Computed values

MgGa2O4 (Pnma)
functional: DFT-HSE06
calculated electronic band gap: 4.9 eV

InO6SbSn (P42nm, #102)
functional: DD-r2SCANH with spin-orbit coupling
calculated electronic band gap: 3.8 eV

GaNOZn (Pmn21, #31), non-spin-polarized
functional: DFT-r2SCAN
calculated electronic band gap: 1.6 eV

Mg-Pd-Au compound MgPd4Au3 (I4/mmm, #139)
functional: DFT-r2SCAN
calculated electronic band gap: 0.0 eV

CS2Si2 (I-4m2, #119)
functional: HSE06+D3
calculated electronic band gap: 1.4 eV

KInAs4 (Pnma)
functional: DFT-r2SCAN
calculated electronic band gap: 0.1 eV

lead magnesium selenide PbMgSe2 (R-3m, #166)
functional: r2SCAN+rVV10
calculated electronic band gap: 1.0 eV

zirconium chloride ZrCl2 (P63/mmc, #194)
functional: G0W0 with spin-orbit coupling
calculated electronic band gap: 1.5 eV

Al4SnTe4 (Pa-3)
functional: HSEsol
calculated electronic band gap: 1.9 eV

SiTe2 (I41/acd, #142)
functional: DFT-HSE06
calculated electronic band gap: 1.8 eV

magnesium vanadium oxide MgVO3 (Cmcm, #63)
functional: r2SCAN+U
calculated electronic band gap: 2.5 eV

gallium aluminum phosphide Ga3AlP4 (P-43m, #215)
functional: DFT-HSE06
calculated electronic band gap: 2.3 eV

copper gallium aluminum fluoride CuGaAlF7 (P-1, #2)
functional: DFT-HSE06
calculated electronic band gap: 3.6 eV

Hf2TiIr3BiSb2 (I-4m2)
functional: DFT-r2SCAN
calculated electronic band gap: 1.1 eV

scheelite-type CsO4Re
functional: PBE0
calculated electronic band gap: 6.9 eV

Al9BaBi2Sb7Te (R3m, #160)
functional: r2SCANh
calculated electronic band gap: 1.4 eV

platinum zirconium nitride PtZr4N3 (P63/mmc, #194)
functional: DFT-r2SCAN
calculated electronic band gap: 0.0 eV

KTlS (Pnma)
functional: G0W0 with spin-orbit coupling
calculated electronic band gap: 2.9 eV

PoSn5Te4 (I4/m, #87)
functional: r2SCAN+rVV10
calculated electronic band gap: 0.0 eV

gallium selenide Ga2Se3 (C2/m, #12)
functional: DFT-HSE06
calculated electronic band gap: 2.7 eV
lab value: Ga2Se3 (phase not stated): band gap = 1.9 eV

NaCl-type CdTe
functional: DFT-HSE06
calculated electronic band gap: 0.0 eV
lab value: CdTe (zincblende, F-43m): band gap = 1.43 eV (298 K)

LiSn2N3 (Cmc21)
functional: evGW0
calculated electronic band gap: 2.2 eV

As10P2Ru4Th (Pmmm, #47)
functional: DFT-HSE06
calculated electronic band gap: 0.3 eV

Zn4In2O7 (P63/mmc)
functional: r2SCAN+rVV10
calculated electronic band gap: 1.1 eV

MgSi(BO3)2 (R-3)
functional: DFT-HSE06
calculated electronic band gap: 7.8 eV

KLaCu2B2Se6 (P-3)
functional: DFT-HSE06
calculated electronic band gap: 2.8 eV

BrHfS (R3m, #160)
functional: optB86b-vdW
calculated electronic band gap: 0.0 eV

Ba3In2O6 (I4/mmm)
functional: DFT-HSE06
calculated electronic band gap: 2.1 eV
lab value: band gap = 2.8 eV (tetragonal, powder)

NaBiW2O8 (P-1)
functional: DFT-r2SCAN
calculated electronic band gap: 3.9 eV
lab value: NaBiW2O8 (alloy, I41/a): band gap = 3.5 eV (300 K, optical transmission)

MgBeSiO4 (Pnma)
functional: DD-r2SCANH
calculated electronic band gap: 8.8 eV

platinum hafnium oxide PtHfO4 (Pnma, #62)
functional: DFT-r2SCAN
calculated electronic band gap: 2.0 eV

O7P2Pd2 (C2/c, #15)
functional: DFT-HSE06
calculated electronic band gap: 2.9 eV